First-principles data

* AlInCu2O4 (P-3m1): GGA-PBE single-crystal elastic constant C33 407.2 GPa, single-crystal elastic constant C44 25.46 GPa, Poisson's ratio (Voigt–Reuss–Hill average) 0.349, polycrystalline longitudinal sound velocity 5.944 km s⁻¹, vt (polycrystal) 2.865 km s⁻¹, elastic Debye temperature θD 416.2 K
* NbTaNa2O6 (R3): GGA-PBEsol single-crystal elastic constant C33 220.7 GPa, single-crystal elastic constant C44 51.85 GPa, Poisson's ratio (Voigt–Reuss–Hill average) 0.279, polycrystalline longitudinal sound velocity 6.100 km s⁻¹, vt (polycrystal) 3.376 km s⁻¹, elastic Debye temperature θD 490.7 K
* PbSi3C4 (P3m1): GGA-PBE single-crystal elastic constant C33 428.6 GPa, single-crystal elastic constant C44 97.32 GPa
* trigonal elemental selenium: GGA-PBE single-crystal elastic constant C33 73.03 GPa, single-crystal elastic constant C44 13.77 GPa, Poisson's ratio (Voigt–Reuss–Hill average) 0.224; vs lab value: C33 = 74.1 GPa, C44 = 14.9 GPa (hexagonal, single crystal, 300 K), Poisson's ratio = 0.27 (from measured elastic constants, ultrasonic)
* MoSiAs (P4/nmm): GGA-PBE single-crystal elastic constant C33 265.9 GPa, single-crystal elastic constant C44 87.24 GPa, Poisson's ratio (Voigt–Reuss–Hill average) 0.274, polycrystalline longitudinal sound velocity 6.200 km s⁻¹, vt (polycrystal) 3.458 km s⁻¹, elastic Debye temperature θD 459.1 K
* PbZrBa2O6 (P4/mmm): GGA-PBE single-crystal elastic constant C33 237.1 GPa, single-crystal elastic constant C44 68.41 GPa
* NiRuSi4 (R-3m): GGA-PBEsol single-crystal elastic constant C33 256.6 GPa, single-crystal elastic constant C44 49.28 GPa, Poisson's ratio (Voigt–Reuss–Hill average) 0.387, polycrystalline longitudinal sound velocity 6.375 km s⁻¹, vt (polycrystal) 2.741 km s⁻¹, elastic Debye temperature θD 383.5 K
* titanium orthosilicate (P-421m), on the lattice of GeSiO4: GGA-PBE single-crystal elastic constant C33 630.0 GPa, single-crystal elastic constant C44 162.3 GPa
* NbWS2Se2 (P3m1): optB88-vdW single-crystal elastic constant C33 56.14 GPa, single-crystal elastic constant C44 10.30 GPa, Poisson's ratio (Voigt–Reuss–Hill average) 0.264
* ZnNaP (P4/nmm): GGA-PBE single-crystal elastic constant C33 81.32 GPa, single-crystal elastic constant C44 27.17 GPa, Poisson's ratio (Voigt–Reuss–Hill average) 0.254, polycrystalline longitudinal sound velocity 4.806 km s⁻¹, vt (polycrystal) 2.761 km s⁻¹, elastic Debye temperature θD 342.4 K
* CdI2-type platinum(IV) selenide: optB88-vdW (remark: doubtful: it relaxed to a cell whose proportions differ from the given one's by over 8%) single-crystal elastic constant C33 30.73 GPa, single-crystal elastic constant C44 18.87 GPa; vs lab value: PtSe2 (layered, P-3m1): C33 = 31.8 GPa (film, low-frequency Raman and coherent phonon spectroscopy)
* HfMg2SiO6 (R3), on the lattice of Mg2TiSiO6: GGA-PBE single-crystal elastic constant C33 266.1 GPa, single-crystal elastic constant C44 92.83 GPa, Poisson's ratio (Voigt–Reuss–Hill average) 0.280, polycrystalline longitudinal sound velocity 7.348 km s⁻¹, vt (polycrystal) 4.063 km s⁻¹, elastic Debye temperature θD 630.8 K
* W3ZrC4 (R-3m): GGA-PBEsol single-crystal elastic constant C33 536.0 GPa, single-crystal elastic constant C44 250.8 GPa, Poisson's ratio (Voigt–Reuss–Hill average) 0.271, polycrystalline longitudinal sound velocity 6.697 km s⁻¹, vt (polycrystal) 3.752 km s⁻¹, elastic Debye temperature θD 563.4 K
* PbWS4 (I41/a): GGA-PBEsol single-crystal elastic constant C33 45.22 GPa, single-crystal elastic constant C44 9.50 GPa, Poisson's ratio (Voigt–Reuss–Hill average) 0.371, polycrystalline longitudinal sound velocity 3.102 km s⁻¹, vt (polycrystal) 1.405 km s⁻¹, elastic Debye temperature θD 162.3 K
* PdW (P4/mmm): GGA-PBE single-crystal elastic constant C33 388.2 GPa, single-crystal elastic constant C44 145.8 GPa, highest zone-center phonon frequency of the computed cell 219.7 1/cm, Poisson's ratio (Voigt–Reuss–Hill average) 0.313, polycrystalline longitudinal sound velocity 5.065 km s⁻¹, vt (polycrystal) 2.643 km s⁻¹
* wurtzite CdS (P63mc): GGA-PBEsol single-crystal elastic constant C33 95.34 GPa, single-crystal elastic constant C44 14.83 GPa, Poisson's ratio (Voigt–Reuss–Hill average) 0.372, polycrystalline longitudinal sound velocity 4.193 km s⁻¹, vt (polycrystal) 1.895 km s⁻¹, elastic Debye temperature θD 217.3 K; vs lab value: C33 = 94.1 GPa (hexagonal, single crystal, 298 K), C44 = 15 GPa (wurtzite, 300 K), Poisson's ratio = 0.38 (hexagonal, 293 K, polycrystal average from single-crystal data), longitudinal speed of sound = 4.47 km/s, transverse speed of sound = 1.79 km/s, Debye temperature = 220 K (wurtzite)
* 2H-tungsten(IV) selenide: rev-vdW-DF2 single-crystal elastic constant C33 50.02 GPa, single-crystal elastic constant C44 17.18 GPa, Poisson's ratio (Voigt–Reuss–Hill average) 0.201; vs lab value: WSe2 (2H, P63/mmc): C33 = 52.1 GPa (few layers, 300 K, Raman spectroscopy with linear chain analysis), C44 = 18.6 GPa (few layers, 300 K, Raman spectroscopy with linear chain analysis)
* rutile tin(IV) oxide: LDA single-crystal elastic constant C33 438.6 GPa, single-crystal elastic constant C44 93.98 GPa, Poisson's ratio (Voigt–Reuss–Hill average) 0.311, polycrystalline longitudinal sound velocity 6.943 km s⁻¹, vt (polycrystal) 3.636 km s⁻¹, elastic Debye temperature θD 528.9 K; vs lab value: C33 = 449.6 GPa (cassiterite (rutile structure), 298 K), C44 = 103.1 GPa (cassiterite (rutile structure), 298 K), Poisson's ratio = 0.29 (298 K), longitudinal speed of sound = 7.046 km/s (single crystal, Voigt-Reuss-Hill average of ultrasonic elastic constants), transverse speed of sound = 3.81 km/s, Debye temperature = 570 K
* MoWS2Se2 (P3m1): optB88-vdW single-crystal elastic constant C33 53.38 GPa, single-crystal elastic constant C44 13.57 GPa, Poisson's ratio (Voigt–Reuss–Hill average) 0.235
* rutile TiO2 (P42/mnm): GGA-PBE single-crystal elastic constant C33 476.2 GPa, single-crystal elastic constant C44 116.1 GPa, Poisson's ratio (Voigt–Reuss–Hill average) 0.282; vs lab value: C33 = 484 GPa (single crystal, 300 K), C44 = 124.43 GPa (rutile, single crystal, 298 K), Poisson's ratio = 0.28 (rutile)
* ordered ZnS0.5Te0.5 (R3m): GGA-PBEsol single-crystal elastic constant C33 115.3 GPa, single-crystal elastic constant C44 23.20 GPa, Poisson's ratio (Voigt–Reuss–Hill average) 0.302, polycrystalline longitudinal sound velocity 4.324 km s⁻¹, vt (polycrystal) 2.301 km s⁻¹, elastic Debye temperature θD 267.4 K
* Bi2Mg2Ca (P-3m1): GGA-PBEsol single-crystal elastic constant C33 62.34 GPa, single-crystal elastic constant C44 26.17 GPa, Poisson's ratio (Voigt–Reuss–Hill average) 0.241, polycrystalline longitudinal sound velocity 3.506 km s⁻¹, vt (polycrystal) 2.049 km s⁻¹, elastic Debye temperature θD 219.0 K
* gallium monotelluride (P63/mmc), on the lattice of GaSe: PBE+D3(BJ) single-crystal elastic constant C33 125.6 GPa, single-crystal elastic constant C44 25.92 GPa, Poisson's ratio (Voigt–Reuss–Hill average) 0.299
* AlInO3 (R3c): GGA-PBE single-crystal elastic constant C33 239.5 GPa, single-crystal elastic constant C44 84.00 GPa, Poisson's ratio (Voigt–Reuss–Hill average) 0.263, polycrystalline longitudinal sound velocity 7.005 km s⁻¹, vt (polycrystal) 3.974 km s⁻¹, elastic Debye temperature θD 599.8 K
* tungsten(IV) sulfide (P-3m1): PBE+D3(BJ) single-crystal elastic constant C33 51.73 GPa, single-crystal elastic constant C44 19.89 GPa
* alpha-germanium(II) telluride (R3m): GGA-PBE single-crystal elastic constant C33 36.90 GPa, single-crystal elastic constant C44 26.23 GPa, Poisson's ratio (Voigt–Reuss–Hill average) 0.203, polycrystalline longitudinal sound velocity 3.316 km s⁻¹, vt (polycrystal) 2.025 km s⁻¹, elastic Debye temperature θD 219.4 K; vs lab value: Poisson's ratio = 0.25 (rhombohedral, ceramic, 300 K, derived from ultrasonic sound velocities), longitudinal speed of sound = 2.98 km/s (polycrystal, 300 K, resonant ultrasound), transverse speed of sound = 1.959 km/s (rhombohedral, ceramic, 300 K, ultrasonic flaw detector), Debye temperature = 215.3 K (rhombohedral, ceramic, 300 K, from elastic constants, derived from ultrasonic sound velocities)
* ordered Ga0.5Al0.5Bi (P3m1): GGA-PBEsol single-crystal elastic constant C33 87.87 GPa, single-crystal elastic constant C44 17.46 GPa, Poisson's ratio (Voigt–Reuss–Hill average) 0.284, polycrystalline longitudinal sound velocity 3.259 km s⁻¹, vt (polycrystal) 1.789 km s⁻¹, elastic Debye temperature θD 187.3 K
* W3NbS7Se (P3m1): GFN1-xTB (tight binding) single-crystal elastic constant C33 86.37 GPa, single-crystal elastic constant C44 7.57 GPa, Poisson's ratio (Voigt–Reuss–Hill average) 0.289
* TiZrSr2O6 (P4/mmm): GGA-PBE single-crystal elastic constant C33 313.6 GPa, single-crystal elastic constant C44 85.79 GPa
* ordered Cd0.5Hg0.5S (P-4m2): PBE+D3(BJ) single-crystal elastic constant C33 66.75 GPa, single-crystal elastic constant C44 22.55 GPa, Poisson's ratio (Voigt–Reuss–Hill average) 0.383, polycrystalline longitudinal sound velocity 3.560 km s⁻¹, vt (polycrystal) 1.549 km s⁻¹, elastic Debye temperature θD 176.5 K
* delafossite copper scandium oxide (R-3m): GGA-PBEsol single-crystal elastic constant C33 393.2 GPa, single-crystal elastic constant C44 19.66 GPa, Poisson's ratio (Voigt–Reuss–Hill average) 0.357, polycrystalline longitudinal sound velocity 6.745 km s⁻¹, vt (polycrystal) 3.183 km s⁻¹, elastic Debye temperature θD 459.1 K
* ordered CsCl0.5Br0.5 (P4mm): GGA-PBE single-crystal elastic constant C33 29.92 GPa, single-crystal elastic constant C44 4.53 GPa